{"formula": "Ag2VI3O11", "sg": "Pbca", "xc": "r2SCAN+rVV10", "energy of formation [eV/atom]": -0.79}
{"formula": "AlN", "sg": "F-43m", "xc": "r2SCAN-L", "energy of formation [eV/atom]": -1.53, "observed": "AlN (hexagonal, P63mc): formation enthalpy -318 kJ/mol (298 K)"}
{"formula": "kesterite-type Cu2ZnSnS4", "xc": "BEEF-vdW", "energy of formation [eV/atom]": -0.47, "observed": "formation enthalpy -0.606 eV per atom (at 298 K, by reaction calorimetry from simple sulphides)"}
{"formula": "D022 VAl3", "sg": "No. 139", "xc": "rVV10", "energy of formation [eV/atom]": -0.29, "observed": "formation enthalpy -111 kJ/mol (at 298 K, by calorimetry)"}